Computed values

r2SCAN+U predicts that MnGeBO5 (P-1) has a cell volume per atom of 9.3 Å3/atom.
r2SCAN+U gives ZnNiFeGaO5 (P-1) a cell volume per atom of 10.2 Å3/atom.
r2SCAN+rVV10 predicts that CuTe (P63/mmc) (non-spin-polarized) has a ΔH_f of -0.04 eV/atom. In experiments on CuTe (Pmmn), the formation enthalpy is -23.5 kJ/mol (give or take 0.016, at 298 K, from the electromotive force of cells).
r2SCAN gives GeRuSiO6 (P1) a magnetic moment per atom of 0.01 Bohr magnetons per atom.
HSE06 predicts that Li6SbH2I (Fm-3m) has a computed lowest direct bandgap of 2.33 eV and a computed band gap in the presence of spin-orbit coupling of 2.32 eV.
r2SCAN predicts that BaLaO2 (R-3m) has a ΔH_f of -2.94 eV/atom.
r2SCAN+U predicts that Li2Mn3GeO6 (P-31m) has a density of 4.56 g/cc and an E_hull (compound itself excluded from the hull) of 126 meV atom⁻¹.
HSE06 predicts that BaCoRuO5 (P42/mmc) has an average altermagnetic spin splitting (HSE06) of 0.119 eV.